First-principles data

Compound; Space group; System; Theory; Remark; Result; measured
L12 Au3Ni; -; at 8 GPa; GGA-PBEsol; doubtful; density of states within about 0.2 eV of the Fermi level 0.562 states/eV per atom; -
cubic La2O3; Ia-3, no. 206; -; GGA-PBE; -; formation energy -3.43 eV per atom; La2O3 (A-type, P-3m1): formation enthalpy = -1793.7 kJ/mol (298 K)
TiSO5; Pnma; -; r²SCAN; doubtful; mean electron effective mass 1.13 electron masses; -
bct Sn; I4/mmm, no. 139; +2.4% biaxial strain in the (110) plane; GGA-PBEsol; doubtful; energy relative to the unstrained cell 5.638 meV/atom; -
B5P3As2; R3m; +3% uniaxial strain along [0001], other dimensions held; GFN1-xTB (tight binding); -; "energy relative to the unstrained cell 12.09 meV/atom; uniaxial stress, positive in tension 10.11 GPa"; -
hexagonal HgS; P63mc, no. 186; +0.75% biaxial strain in the (0001) plane; WC; without LO-TO splitting; highest zone-center phonon frequency 290 cm⁻¹; unstrained HgS (P3121): highest zone-centre phonon = 342 cm⁻¹ (Raman and infrared spectroscopy)
2H-ZnSe; -; +1.5% biaxial strain in the (0001) plane; GGA-PBEsol; -; lowest optical phonon at the zone centre (negative if imaginary) 50.93 cm⁻¹; -
GaB5P3As3; P3m1; -; PET-OMat-S (machine-learned potential); without LO-TO splitting; highest zone-center phonon frequency 750 cm⁻¹; -